Formula	Symmetry	Case	Theory	Remark	Calculated band gap [eV]	expt.
Ag3Sn	Pm-3m	-	mBEEF	-	0.00	Ag3Sn (Pmmn): band gap = 0 eV (a metal, no gap)
Al4Mg	I4/m	-	HSE06 hybrid DFT	-	0.00	-
MgGeO3 (magnesium metagermanate)	R32	in the MgSiO3 lattice	evGW@r2SCAN	-	7.80	unstrained MgGeO3 (Pbca): optical gap = 5.68 eV (polycrystal, 295 K, diffuse reflectance)
cristobalite-type BAsO4	I-4	+2.4% biaxial strain in the (110) plane, other dimensions held	HSE06 hybrid DFT	-	6.74	-
ordered Ga0.6Al0.4P	I-4m2	-	DFT-LDA	-	1.46	-
AlCu2S3SeTl	P1	-	DFT (PBEsol)	doubtful: the gap is so narrow that the bands may be crossed or inverted	0.09	-
ZrGe5Ta2C2	I4/mmm	-	HISS	-	0.00	-
ordered Al2Se1.5S1.5	Cm	-	GW (G0W0@r2SCAN)	-	2.67	-
MoNbSe3Te	P3m1	under biaxial strain of -2% in the (0001) plane	HISS+SOC	-	0.00	-
BaCa2S3	P-3m1	-	DFT (PBEsol)	-	1.84	-
Ga2SSe2	Cm	-	r2SCAN+rVV10	-	1.01	-
Bi2GeTe4	R-3m	at 1.5 GPa	rVV10	-	0.45	Bi2GeTe4 (trigonal, R-3m) at ambient pressure: band gap = 0.19 eV